Calculated properties

Task: estimate the PBEsol result for O6 Pd1 Y2 Zn1 in No. 148.
Answer: volume per atom 11.6 Å3/atom

Task: estimate the r²SCAN result for Hf1 S3 Te1 Zr1 in No. 156.
Answer: DOS within ~0.2 eV of EF 0.239 states/eV per atom

Q: What does HSE12 give for alpha-N in No. 205 (at 2 GPa) (remark: doubtful: the result may owe much to the strain of another method's geometry)?
A: The calculated band gap is 9.76 eV.
As measured, N2 (Pa-3) has an optical gap of 8.5 eV (film, 6 K, VUV absorption).

Q: What does r2SCAN+D3(BJ) give for C10H10O4Se2 in No. 2 (on the lattice of C10H10O4S2)?
A: The calculated band gap is 2.88 eV.

Q: What does r²SCAN give for ordered Ga0.2Al0.8Sb in No. 119?
A: The c13 is 40.17 GPa, the c33 is 86.41 GPa, the c44 is 41.57 GPa, the ν (Hill average) is 0.253, the hardness (Vickers, empirical estimate) is 4.978 GPa and the speed of sound (longitudinal, polycrystalline) is 4.736 km/s.

Q: What does rMS-RPBEl give for In2AlGaP2As2 in P1 (remark: doubtful: it includes the strain energy of another functional's geometry)?
A: The formation energy per atom is -0.32 eV atom⁻¹.

Task: estimate the PBEsol+D3(BJ) result for Al4 As3 Ga2 Sb3 in No. 156.
Answer: formation energy per atom -0.17 eV atom⁻¹

Task: estimate the HSE06 result for I6 In2 La1 Na1 in No. 146 (-4.5% uniaxial strain along [0001]) (remark: doubtful: two programs disagree under PBEsol).
Answer: electron band mass 1.56 m_e

Task: estimate the evGW@r2SCAN result for AgBiS2 in R3m.
Answer: calculated band gap 2.44 eV
In experiments on AgBiS2 (phase not stated), the optical gap is 0.9 eV (reflectivity).

Task: estimate the vdW-DF-cx result for CoPtPd2Si4 in Pm.
Answer: volume per atom 14.1 Å3/atom

Task: estimate the r²SCAN result for thortveitite-type Mn2V2O7 (-2.4% biaxial strain in the (001) plane).
Answer: maximum local spin moment 4.092 μ_B, elastic strain energy 5.757 meV atom⁻¹ and mean biaxial stress (tension positive) -3.273 GPa
In experiments on unstrained Mn2V2O7 (alpha, triclinic, P-1), the ordered moment is 5.19 μB (single crystal, for Mn, 4 K, single-crystal neutron diffraction refinement).

Task: estimate the PET-OMAD-S (machine-learned potential) result for Mg7 Se5 Te2 in No. 160.
Answer: polycrystalline shear modulus in the Voigt-Reuss-Hill approximation 11.84 GPa, modulus of elasticity (Hill average) 32.46 GPa, c11 60.92 GPa, c12 35.05 GPa, c13 29.60 GPa and c33 67.30 GPa

Task: estimate the r2SCAN+D3(BJ) result for Ge1 S4 Se6 Sn4 in No. 156 (+3.6% uniaxial strain along [0001]).
Answer: volume per atom 25.0 Å3/atom

Task: estimate the PBEsol result for gamma-TeO2 (-1% uniaxial strain along [001]).
Answer: reciprocal of the direction-averaged inverse hole effective mass 2.705 m_e, median of the energy distribution of optical transitions 5.879 eV, elastic strain energy 0.285 meV atom⁻¹ and applied uniaxial stress (σ > 0 for tension) -0.384 GPa

Task: estimate the PBEsol result for Ni3AgSb2Bi in Cm.
Answer: DOS within ~0.2 eV of EF 0.456 states/eV per atom

Q: What does MACE-MPA-0 (machine-learned potential) give for Al4 Cu1 Ir5 in No. 123?
A: The polycrystalline shear modulus in the Voigt-Reuss-Hill approximation is 111.6 GPa, the modulus of elasticity (Hill average) is 292.4 GPa, the c11 is 367.4 GPa, the c12 is 204.3 GPa, the c13 is 198.5 GPa and the c33 is 368.9 GPa.

Q: What does HSE06 give for PbZn2Se2Te in P3m1?
A: The ρ is 5.832 g/cm³, the mean distance to the closest neighbouring atom is 2.611 Å, the lattice parameter a is 4.180 Å, the c-axis lattice parameter is 23.47 Å and the Pb-site bond length averaged over the 4 nearest neighbours is 3.022 Å.

Q: What does TASK give for B2 N1 P1 in No. 51?
A: The electron band mass is 0.29 m_e.

Task: estimate the HSE06 result for AuNCO in Pm (on the lattice of AgNCO).
Answer: onset of the high-absorption region (α ≥ 10/μm) 1.772 eV, R at 589 nm 29.85 %, refractive index at 589 nm 3.187, Im(ñ) at 589 nm 0.801, refractive index at 193 nm 1.857 and Im(ñ) at 193 nm 1.868

Q: What does HSE06 give for Mg2 O5 Sc2 in No. 194 (-4.5% uniaxial strain along [1-100])?
A: The calculated band gap is 4.47 eV.

Q: What does r2SCAN+rVV10 give for C10H12N2 in No. 14 (at 1 GPa)?
A: The electron band mass is 1.26 m_e.

Q: What does rMS-RPBEl give for Au2 Cu1 in No. 69 (I4mm order)?
A: The DOS within ~0.4 eV of EF is 0.287 states/eV per atom.

Q: What does HSE06 give for Li1 Mo1 O4 Rb1 in No. 159 (-0.5% biaxial strain in the (0001) plane)?
A: The calculated band gap is 6.21 eV.

Task: estimate the HSE06 result for MgHg3STe3 in Pmm2 (remark: doubtful).
Answer: calculated band gap 0.56 eV

Task: estimate the RPA@PBEsol result for Fe1 Sb1 Sc1 in No. 186 (no spin) (remark: doubtful: it includes the strain energy of another functional's geometry).
Answer: total energy with respect to the ferromagnetically initialised solution 143.5 meV per Fe atom

Q: What does HSEsol give for Ag3 Ga2 S6 Tl1 in No. 82?
A: The electron band mass is 0.17 m_e.

Q: What does PBEsol give for PuCo2Si2 in Fmmm (+1.5% uniaxial strain along [100])?
A: The lattice parameter a is 5.468 Å, the b is 5.396 Å, the c-axis lattice parameter is 9.686 Å, the ρ is 9.717 g/cm³, the mean distance to the closest neighbouring atom is 2.400 Å and the shortest Si–neighbor distance in the first coordination shell is 2.259 Å.

Q: What does MACE-MPA-0 (machine-learned potential) give for CaCdZn2O4 in P3m1 (remark: without LO-TO splitting)?
A: The ω_max(Γ) is 523 cm-1.

Q: What does rev-vdW-DF2 give for Bi1 Ge1 Li1 Se3 in No. 156?
A: The volume per atom is 24.4 Å3/atom.

Q: What does r²SCAN give for Co8 Fe1 in No. 139 (+2% uniaxial strain along [110])?
A: The net spin moment is 1.91 μB per atom.

Q: What does PBEsol give for Hf1 Mn4 W1 in No. 216 (+1.5% uniaxial strain along [111]) (remark: doubtful: the average over energy may be far from the value at the Fermi level itself, and can even change the other way)?
A: The DOS within ~0.2 eV of EF is 1.616 states/eV per atom.

Task: estimate the PBEsol result for Lu3 O14 Ta2 Y3 in No. 5 (+2.4% shear strain between [010] and [001]).
Answer: electron band mass 1.15 m_e